Simulation summary

Li₂B₂S₅ [#63]
functional: r²SCAN
cell volume per atom: 20 Å³ per atom
measured: volume = 19.45 Å³/atom (diffraction)

ordered GaSn₀.₅Ge₀.₅O₄B [#11]
functional: r2SCAN+rVV10
cell volume per atom: 12 Å³ per atom

Tl₂CaZnF₆ [#225]
functional: HSE
cell volume per atom: 16 Å³ per atom

AgNbCl6 [C2]
functional: r2SCAN+rVV10
cell volume per atom: 26 Å³ per atom

lead(II) selenite [#160]
functional: r2SCAN+rVV10
cell volume per atom: 16 Å³ per atom
measured: PbSeO3 (P21/m): volume = 16.00 Å³/atom (diffraction)

Lu2SnC [P63/mmc]
functional: GGA-PBEsol
cell volume per atom: 20 Å³ per atom

1T-zirconium disulphide
functional: r2SCAN+rVV10
cell volume per atom: 23 Å³ per atom

K₂Ba₂Pt [#156]
functional: r2SCAN+rVV10
cell volume per atom: 55 Å³ per atom

MgIn2 [I4/mmm]
functional: GGA-PBEsol
cell volume per atom: 24 Å³ per atom

D024 ThPd₃
functional: r²SCAN
cell volume per atom: 19 Å³ per atom

columbite-type tin(IV) oxide
functional: r2SCAN+rVV10
cell volume per atom: 12 Å³ per atom
measured: SnO2 (P42/mnm): volume = 11.92 Å³/atom (diffraction)

LiSrNi₄P₄ [#123]
functional: r²SCAN
cell volume per atom: 15 Å³ per atom

In₄SnSe₄ [#205]
functional: r2SCAN+rVV10
cell volume per atom: 29 Å³ per atom

NaSbF6 [R-3]
functional: r²SCAN
cell volume per atom: 15 Å³ per atom
measured: NaSbF6 (Fm-3m): volume = 17.13 Å³/atom (diffraction)

LiBaAgSe₂ [#156]
functional: r2SCAN+rVV10
cell volume per atom: 26 Å³ per atom

AuPH2 [P3121]
functional: r2SCAN+rVV10
cell volume per atom: 15 Å³ per atom

Tl₂BaW₂O₈ [#166]
functional: r²SCAN
cell volume per atom: 18 Å³ per atom

NaSbP₂S₆ [#4]
functional: r2SCAN+rVV10
cell volume per atom: 23 Å³ per atom

Zr3SnO8 [I-42m]
functional: r²SCAN
cell volume per atom: 11 Å³ per atom

CaMg₂SbN [#123]
functional: LAK
cell volume per atom: 19 Å³ per atom

Na2SrGeO4 [Cmc21]
functional: r²SCAN
cell volume per atom: 14 Å³ per atom

LiTlCdO₃ [#44]
functional: r²SCAN
cell volume per atom: 12 Å³ per atom

Sr₂FeRhO₄ [#139]
functional: r²SCAN
cell volume per atom: 14 Å³ per atom

Sr₂Cu₂I [#187]
functional: r²SCAN
cell volume per atom: 29 Å³ per atom